First-principles data

At the GGA-PBEsol level, ordered Si0.5Sn0.5 (Cm, #8) (+3% biaxial strain in the (001) plane) shows a volume of 21.6 Å³ per atom.

According to PET-OMat-S (machine-learned potential), pentaniobium trisilicide (I4/mcm, #140) has a volume of 16.3 Å³ per atom. When it is measured, the volume is 16.03 Å³/atom (diffraction).

At the MACE-MPA-0 (machine-learned potential) level, ordered Zr0.25Hf0.75Si (Pm, #6) shows a volume of 17.2 Å³ per atom.

At the DFT-LDA level, MoZrCN (P3m1, #156) (+1.5% uniaxial strain along [0001]) shows a volume of 11.2 Å³ per atom.

At the GGA-PBEsol level, Si2N2O (Cmc21) shows a volume of 12.0 Å³ per atom. Experiment gives it a volume of 11.70 Å³/atom (diffraction).

According to GGA-PBE, Ni4RuSi10 (Immm, #71) has a volume of 13.7 Å³ per atom.

According to PET-OMat-S (machine-learned potential), TaNb5N6 (Pmm2) (-0.5% biaxial strain in the (100) plane) has a volume of 11.0 Å³ per atom.

At the AM05 level, AlNiAgPt (Pmmm, #47) shows a volume of 13.7 Å³ per atom.

At the r²SCAN level, In2NiCo (P4/mmm, #123) (remark: doubtful) shows a volume of 15.3 Å³ per atom.

According to r2SCAN+rVV10, ruthenium diselenide (P63/mmc, #194) has a volume of 20.5 Å³ per atom. Measurements on RuSe2 (Pa-3) find a volume of 17.42 Å³/atom (diffraction).

According to EAM (force field), NiCu7 (Cmmm) (at 8 GPa) has a volume of 11.1 Å³ per atom.

At the DFT-LDA level, ordered Ge0.5Si0.5O2 (Cmmm, #65) (+3% biaxial strain in the (001) plane) shows a volume of 8.8 Å³ per atom.

At the GFN1-xTB (tight binding) level, Zr3S4 (Cmmm, #65) shows a volume of 21.7 Å³ per atom.

At the SevenNet-0 (machine-learned potential) level, yttrium tantalate (P-4m2, #115) (at 4.5 GPa) shows a volume of 11.3 Å³ per atom. In experiments on YTaO4 (P2/c) at ambient pressure, the volume is 12.25 Å³/atom (diffraction).

At the MACE-MPA-0 (machine-learned potential) level, Ti2Pb2P3Cl3 (P-6m2, #187) (at 1.5 GPa) shows a volume of 20.8 Å³ per atom.

At the PET-MAD-S 1.6 (machine-learned potential) level, Bi2SnMg (R3m, #160) shows a volume of 37.5 Å³ per atom.

At the GGA-PBEsol level, bismuth indate (C2/m, #12) shows a volume of 14.8 Å³ per atom. When BiInO3 (Pna21) is measured, the volume is 13.99 Å³/atom (diffraction).

According to PBE+D3(BJ), GaIn5Te2Se4 (P3m1, #156) (+1.2% biaxial strain in the (0001) plane) has a volume of 30.7 Å³ per atom.

At the GGA-PBE level, Nb3Ta3C4N2 (Pm, #6) (+4.5% uniaxial strain along [001]) shows a volume of 12.2 Å³ per atom.

At the PET-OMAD-S (machine-learned potential) level, SnGeSSe (R3m, #160) shows a volume of 22.8 Å³ per atom.

According to GGA-PBEsol, cubic PbZrO3 (Pm-3m) has a volume of 14.1 Å³ per atom. In the lab, PbZrO3 (Pbam) shows a volume of 14.25 Å³/atom (300 K, diffraction).

At the r²SCAN level, Cs2TiBrI5 (I4mm) shows a volume of 42.7 Å³ per atom.

According to GGA-PBE, Al4In4N5P3 (Pm, #6) has a volume of 16.7 Å³ per atom.

According to r²SCAN, indium monosulfide (I4/mcm, #140) has a volume of 25.6 Å³ per atom. Experiment gives InS (Pnnm) a volume of 23.29 Å³/atom (diffraction).

According to GGA-PBE, PdSe2 (Pa-3) has a volume of 20.5 Å³ per atom. As measured, PdSe2 (Pbca) has a volume of 21.20 Å³/atom (diffraction).

According to r²SCAN, Ru2Ge (P63/mmc) (at 4.5 GPa) has a volume of 13.8 Å³ per atom.

At the PET-OMat-S (machine-learned potential) level, Ni6GeSi5 (Pmm2) (-1.2% biaxial strain in the (001) plane) shows a volume of 11.7 Å³ per atom.

According to SevenNet-0 (machine-learned potential), NbTaN (P4/nmm, #129) (+0.8% uniaxial strain along [110]) has a volume of 13.4 Å³ per atom.

At the PET-OMat-S+D3(BJ) (machine-learned potential) level, WSSe (R3m) shows a volume of 18.7 Å³ per atom.

At the PET-OMat-S (machine-learned potential) level, ordered In0.75Ga0.25N (P3m1, #156) (+1% biaxial strain in the (0001) plane) shows a volume of 15.2 Å³ per atom.

According to GGA-PBEsol, rhenium (P63/mmc, #194) (+1% uniaxial strain along [0001]) has a volume of 14.6 Å³ per atom.

At the PBE+D3(BJ) level, copper(I) bromide-IV (P4/nmm, #129) (+2.25% biaxial strain in the (001) plane) (remark: doubtful: the cell may not be fully relaxed) shows a volume of 21.0 Å³ per atom. In experiments on unstrained CuBr (F-43m), the volume is 23.09 Å³/atom (diffraction).